Computed values

Compound, Space group, Case, Theory, Remark, Result, observed
Li₂BiSbO₆, R3, -, DFT-PBE, doubtful: it includes the strain energy of another functional's geometry, heat of formation -1.42 eV atom⁻¹, -
indium scandium aluminum nitride InScAl₂N₄, P3m1, -, DFT-PBE, -, heat of formation -0.95 eV atom⁻¹, -
KLaTi2O6, Fm-3m, on the lattice of KLaHf2O6, DFT-PBE, -, Hill-averaged shear modulus GH 65.12 GPa; Young's modulus E in the Hill approximation 156.2 GPa; C11 151.7 GPa; C12 54.14 GPa; C44 79.01 GPa, -
hafnium zirconium titanium nitride Hf₂ZrTiN₄, Cmmm, +1.8% shear strain between [001] and [010], DFT-PBEsol, -, density of states N(E) averaged over approximately EF ± 0.2 eV 0.352 states/eV per atom; ΔE vs. the undeformed cell 1.446 meV atom⁻¹; shear stress τ 2.422 GPa, -
hcp Re, -, +3% biaxial strain in the (11-20) plane, DFT (r2SCAN), doubtful, average Fermi velocity 5.143 10⁵ m/s, -
α-GeS, -, +2% biaxial strain in the (100) plane, rev-vdW-DF2, -, volume per atom 21.5 Å3/atom, unstrained GeS (Pnma): volume 20.54 Å³/atom (diffraction)
CaNi2Cr2O8, P1, -, DFT (r2SCAN), -, magnetization M 0.46 μB per atom, -
MgCdW2O8, P2, on the lattice of MgZnW2O8, DFT-PBE, -, average electron effective mass 2.21 m_e, -
Mn₂Ag₃Ni₃ intermetallic, P4̄m2, -, MACE-MPA-0 (machine-learned potential), -, lowest zone-centre optic mode frequency (negative when imaginary) 89.25 cm-1, -
zirconium hafnium silicide ZrHf₇Si₈, Pmmm, at 4 GPa, DFT-PBEsol, -, volume per atom 16.5 Å3/atom, -
Pb3Hg2S5, C2/m, -, revTPSS, -, calculated Eg^dir 0.660 eV, -
TaAs, P-6m2, -, DFT-PBE, -, volume per atom 17.6 Å3/atom, -
Hf₂CO, R3̄m, -, DFT (LDA), -, density of states N(E) averaged over approximately EF ± 0.2 eV 0.262 states/eV per atom; average Fermi velocity 7.499 10⁵ m/s, -
hafnium oxide HfO₂, Pca2₁, -, rSCAN, -, hole effective mass (harmonic mean over directions) 1.964 m_e, -
silver aluminum vanadium oxide AgAlV₃O₈, Cm, -, PBE+U, -, heat of formation -2.37 eV atom⁻¹, -
hafnium germanide Hf₂Ge, I4/mcm, +2% biaxial strain in the (001) plane, DFT-PBEsol, -, density of states N(E) averaged over approximately EF ± 0.2 eV 0.404 states/eV per atom, -
orthorhombic tridymite (SiO₂), C222₁, -1.2% biaxial strain in the (001) plane, DFT-PBEsol, -, calculated band gap 5.55 eV, "unstrained SiO2 (amorphous, fused silica): band gap 9.0 eV (298 K)"
chromium niobium carbide CrNbC₂, P4/mmm, -, DFT-PBEsol, without LO-TO splitting, maximum zone-center phonon frequency (no LO-TO splitting) 666 cm-1, -
Hf2NbO6, P-3m1, -, PW91, doubtful: it includes the strain energy of another functional's geometry, heat of formation -3.13 eV atom⁻¹, -
PtCu₂Al intermetallic, C2/m, -2% uniaxial strain along [100], DFT-PBE, -, calculated band gap 0.00 eV, -
titanium yttrium scandium oxide Ti₂YScO₆, P3m1, at 6 GPa, DFT-PBE, -, volume change -3.818 %, -
cadmium magnesium oxide Cd₃Mg₄O₇, Imm2, "+1% uniaxial strain along [010], other dimensions held", DFT-PBEsol, -, hole effective mass (harmonic mean over directions) 1.444 m_e; ΔE vs. the undeformed cell 0.631 meV atom⁻¹; uniaxial stress (tension positive) 1.755 GPa, -
delafossite PdCoO2, R-3m, -, DFT-PBEsol, doubtful, density of states N(E) averaged over approximately EF ± 0.2 eV 0.188 states/eV per atom; average Fermi velocity 4.511 10⁵ m/s, -
CoFe₂Ni intermetallic, Cmmm, -, EAM (force field), -, K0 141 GPa, -
potassium strontium indium phosphide KSrIn₃P₄, P4̄3m, -, DFT-PBEsol, -, VRH Poisson's ratio 0.406; isotropic aggregate VP 3.811 km/s; shear sound speed (polycrystalline) 1.518 km/s; Debye characteristic temperature from elastic data 165.9 K, -
ErAgOS, I4̄m2, -, DFT (r2SCAN), doubtful: it includes the strain energy of another functional's geometry, heat of formation -1.67 eV atom⁻¹, -
Si₃Ge₅, Pm, -, DFT (r2SCAN), -, heat of formation 0.01 eV atom⁻¹, -
TiSSe, -, "two-dimensional structure, +1.2% uniaxial strain in its plane, at right angles to a shortest lattice vector", DFT-PBEsol, -, a 3.393 angstrom; b-axis lattice constant 5.987 angstrom; average nearest-neighbor distance 2.437 angstrom; height difference Δz between the highest and lowest atoms 3.137 angstrom; min. Ti–1NN distance 2.382 angstrom; distance from Ti to its farthest first-shell neighbor 2.551 angstrom, -
α-Sr3P2O8, R-3m, -, PET-MAD-S 1.6 (machine-learned potential), -, Hill-averaged shear modulus GH 47.79 GPa; Young's modulus E in the Hill approximation 123.2 GPa; C11 157.2 GPa; C12 69.22 GPa; C13 55.90 GPa; C33 201.7 GPa, -
monoclinic ZrO2, P21/c, +3% biaxial strain in the (001) plane, DFT-PBE, -, hole effective mass (harmonic mean over directions) 2.381 m_e; ΔE vs. the undeformed cell 22.47 meV atom⁻¹; mean in-plane normal stress in the tension-positive convention 9.816 GPa, -
WMo3, P2/m, +3% uniaxial strain along [100], EAM (force field), -, volume per atom 15.9 Å3/atom, -
HfSeO, -, "two-dimensional structure, +2% biaxial strain in its plane", rVV10, doubtful, EA 2.62 eV, -